First-principles data

r2SCAN meta-GGA predicts that rhombohedral TaRu2CrN4 in R3m has a calculated density of 10.08 g/cm³, an average distance from each atom to its closest neighbor of 2.093 Å, a cell parameter a of 3.168 Å, a c lattice constant of 27.92 Å and a mean bond length between the Ru site and its 6 nearest neighbours of 2.177 Å.

r2SCAN meta-GGA gives AlB2-type MgB2 in P6/mmm a calculated density of 2.671 g/cm³, an average distance from each atom to its closest neighbor of 2.010 Å, a cell parameter a of 3.065 Å, a c lattice constant of 3.510 Å and a mean bond length between the Mg site and its 12 nearest neighbours of 2.492 Å. Experimentally, it has a density of 2.57 g/cm³ (hexagonal, 298 K) and a = 3.086, c = 3.524 Å (hexagonal).

r2SCAN meta-GGA gives tetragonal Mg2ZnGe2O7 in P-421m a calculated density of 4.109 g/cm³, an average distance from each atom to its closest neighbor of 1.800 Å, a cell parameter a of 7.732 Å, a c lattice constant of 5.018 Å and a mean bond length between the Mg site and its 8 nearest neighbours of 2.491 Å.

r2SCAN meta-GGA gives Cu2HgSnSeTe3 in Ama2 a calculated density of 6.523 g/cm³, an average distance from each atom to its closest neighbor of 2.565 Å, a cell parameter a of 8.725 Å, a b-axis lattice constant of 8.712 Å, a c lattice constant of 12.17 Å and a mean bond length between the Hg site and its 4 nearest neighbours of 2.812 Å.

r2SCAN meta-GGA gives tetragonal ZrPd8 in I4/mmm a calculated density of 11.28 g/cm³, an average distance from each atom to its closest neighbor of 2.786 Å, a cell parameter a of 8.371 Å, a c lattice constant of 3.960 Å and a mean bond length between the Zr site and its 12 nearest neighbours of 2.791 Å.

DFT (PBEsol) gives cristobalite-like GeSe2 in I-42d a calculated density of 4.750 g/cm³, an average distance from each atom to its closest neighbor of 2.377 Å, a cell parameter a of 5.794 Å, a c lattice constant of 9.605 Å and a mean bond length between the Se site and its 2 nearest neighbours of 2.377 Å. Experimentally, it has a = 5.731, c = 9.691 Å (powder X-ray diffraction). Experimentally, GeSe2 (amorphous) has a density of 4.16 g/cm³ (293 K).

r2SCAN meta-GGA predicts that orthorhombic Al3N2Sb in Immm has a calculated density of 4.287 g/cm³, an average distance from each atom to its closest neighbor of 2.051 Å, a cell parameter a of 2.866 Å, a b-axis lattice constant of 6.175 Å, a c lattice constant of 10.10 Å and a mean bond length between the N site and its 6 nearest neighbours of 2.241 Å.

r2SCAN meta-GGA predicts that rhombohedral Zr7Rh6 in R-3m has a calculated density of 8.892 g/cm³, an average distance from each atom to its closest neighbor of 2.734 Å, a cell parameter a of 5.489 Å, a c lattice constant of 26.97 Å and a mean first-shell distance at the Zr site of 3.072 Å.

DFT (PBEsol) predicts that trigonal NiAgPd2Sn2 in P3m1 has a calculated density of 10.55 g/cm³, an average distance from each atom to its closest neighbor of 2.649 Å, a cell parameter a of 4.466 Å, a c lattice constant of 5.620 Å and a mean bond length between the Sn site and its 14 nearest neighbours of 2.984 Å.

r2SCAN meta-GGA gives Pt4Fe4Ga in I4/mmm a calculated density of 14.29 g/cm³, an average distance from each atom to its closest neighbor of 2.549 Å, a cell parameter a of 7.907 Å, a c lattice constant of 3.990 Å and a mean bond length between the Fe site and its 12 nearest neighbours of 2.683 Å.

r2SCAN meta-GGA gives tetragonal CuGa2PS2 in I-4m2 a calculated density of 4.304 g/cm³, an average distance from each atom to its closest neighbor of 2.311 Å, a cell parameter a of 3.779 Å, a c lattice constant of 16.11 Å and a mean bond length between the P site and its 4 nearest neighbours of 2.335 Å.

r2SCAN meta-GGA gives tetragonal K5CuO2Te in P4/mmm a calculated density of 2.685 g/cm³, an average distance from each atom to its closest neighbor of 2.498 Å, a cell parameter a of 5.379 Å, a c lattice constant of 8.949 Å and a mean bond length between the K site and its 2 nearest neighbours of 2.700 Å.

r2SCAN meta-GGA predicts that rhombohedral Hg3CdSe2Te2 in R3m has a calculated density of 7.214 g/cm³, an average distance from each atom to its closest neighbor of 2.722 Å, a cell parameter a of 4.513 Å, a c lattice constant of 44.13 Å and a mean bond length between the Cd site and its 4 nearest neighbours of 2.747 Å.

r2SCAN meta-GGA predicts that Hf3Ti3Ni4Zn2 in I4mm (I4mm order with 44% unlike pairs) has a calculated density of 9.526 g/cm³, an average distance from each atom to its closest neighbor of 2.651 Å, a cell parameter a of 4.229 Å and a c lattice constant of 20.36 Å.

DFT (PBEsol) predicts that monoclinic AuAgSi4P4 in P2/c has a calculated density of 4.486 g/cm³, an average distance from each atom to its closest neighbor of 2.304 Å, a cell parameter a of 5.707 Å, a b-axis lattice constant of 5.658 Å, a c lattice constant of 12.41 Å and a β (conventional cell) of 90.48 °.

r2SCAN meta-GGA gives trigonal ZrHfN2 in P3m1 a calculated density of 10.49 g/cm³, an average distance from each atom to its closest neighbor of 2.254 Å, a cell parameter a of 3.216 Å, a c lattice constant of 15.79 Å and a mean bond length between the Hf site and its 6 nearest neighbours of 2.248 Å.

DFT (PBEsol) predicts that rhombohedral CrVCo4Al2 in R-3m has a calculated density of 7.174 g/cm³, an average distance from each atom to its closest neighbor of 2.431 Å, a cell parameter a of 4.007 Å, a c lattice constant of 19.61 Å and a mean bond length between the V site and its 8 nearest neighbours of 2.436 Å.

r2SCAN meta-GGA gives rhombohedral Ag9Al5Si in R3 a calculated density of 7.053 g/cm³, an average distance from each atom to its closest neighbor of 2.617 Å, a cell parameter a of 7.577 Å, a c lattice constant of 16.11 Å and a mean bond length between the Si site and its 11 nearest neighbours of 2.777 Å.

DFT (PBEsol) predicts that monoclinic Sn4Hg3PbSe2Te6 in Pm has a calculated density of 8.009 g/cm³, an average distance from each atom to its closest neighbor of 2.980 Å, a cell parameter a of 7.490 Å, a b-axis lattice constant of 4.352 Å, a c lattice constant of 14.28 Å and a β (conventional cell) of 100.5 °.

DFT (PBEsol) predicts that tetragonal U2RhCd8 in P4/mmm has a calculated density of 10.19 g/cm³, an average distance from each atom to its closest neighbor of 2.727 Å, a cell parameter a of 5.381 Å, a c lattice constant of 8.321 Å and a mean first-shell distance at the Cd site of 3.190 Å.

HSE06+D3 predicts that monoclinic Al2TeSe4 in C2/m has a calculated density of 4.351 g/cm³, an average distance from each atom to its closest neighbor of 2.430 Å, a cell parameter a of 13.11 Å, a b-axis lattice constant of 3.862 Å, a c lattice constant of 9.421 Å and a β (conventional cell) of 127.2 °.

r2SCAN meta-GGA gives tetragonal MoS2 in P42/mnm a calculated density of 4.793 g/cm³, an average distance from each atom to its closest neighbor of 2.382 Å, a cell parameter a of 5.841 Å, a c lattice constant of 3.251 Å and a mean bond length between the S site and its 3 nearest neighbours of 2.386 Å. Measurements on MoS2 (molybdenite, P63/mmc) find a density of 5.06 g/cm³.

DFT (PBEsol) gives CsCl-type NiMn (+1% (001) biaxial strain) a calculated density of 7.978 g/cm³, an average distance from each atom to its closest neighbor of 2.486 Å, a smallest first-neighbour distance of nickel of 2.486 Å, a longest center-to-vertex distance in the Ni coordination polyhedron of 2.486 Å and a (001) out-of-plane strain of -1.865 %.

DFT (PBEsol) gives cubic Pt7Ni in Fm-3m (ferromagnetic (111) planes stacked antiferromagnetically) a calculated density of 20.32 g/cm³ and an average distance from each atom to its closest neighbor of 2.738 Å.

DFT (PBEsol) predicts that cubic Ba2UCrO6 in Fm-3m has a calculated density of 7.844 g/cm³, an average distance from each atom to its closest neighbor of 2.185 Å, a cell parameter a of 8.240 Å and a mean bond length between the Cr site and its 6 nearest neighbours of 1.983 Å. In the lab, it shows a = 8.297 Å (experimental value quoted from Galasso).

r2SCAN meta-GGA gives Ta5Re3 in P4/mmm a calculated density of 18.28 g/cm³, an average distance from each atom to its closest neighbor of 2.754 Å, a cell parameter a of 3.198 Å, a c lattice constant of 13.00 Å and a mean bond length between the Re site and its 8 nearest neighbours of 2.757 Å.

r2SCAN+D3(BJ) predicts that rhombohedral Ag2TeCl6 in R-3 (67% unlike-species pairs, R3 ordering) has a calculated density of 4.112 g/cm³ and an average distance from each atom to its closest neighbor of 2.579 Å.

r2SCAN meta-GGA gives Co2NbGe2 in P4/mbm a calculated density of 9.030 g/cm³, an average distance from each atom to its closest neighbor of 2.479 Å, a cell parameter a of 6.994 Å, a c lattice constant of 2.677 Å and a mean bond length between the Co site and its 6 nearest neighbours of 2.449 Å.

r2SCAN meta-GGA predicts that In3Al2BAs6 in P3m1 has a calculated density of 4.919 g/cm³, an average distance from each atom to its closest neighbor of 2.425 Å, a cell parameter a of 4.076 Å, a c lattice constant of 20.14 Å and a mean first-shell distance at the As site of 2.498 Å.

r2SCAN meta-GGA gives tetragonal PdAl2F5 in P4/mmm a calculated density of 3.007 g/cm³, an average distance from each atom to its closest neighbor of 2.211 Å, a cell parameter a of 5.787 Å, a c lattice constant of 4.210 Å and a mean bond length between the Al site and its 10 nearest neighbours of 2.928 Å.

r2SCAN meta-GGA predicts that trigonal SrPbCu2As2 in P-3m1 has a calculated density of 7.225 g/cm³, an average distance from each atom to its closest neighbor of 2.681 Å, a cell parameter a of 4.197 Å, a c lattice constant of 8.614 Å and a mean bond length between the Pb site and its 12 nearest neighbours of 3.214 Å.

r2SCAN meta-GGA gives tetragonal Cd3MgS3Se in P4/mmm a calculated density of 5.442 g/cm³, an average distance from each atom to its closest neighbor of 2.733 Å, a cell parameter a of 5.474 Å, a c lattice constant of 5.465 Å and a mean bond length between the Mg site and its 6 nearest neighbours of 2.736 Å.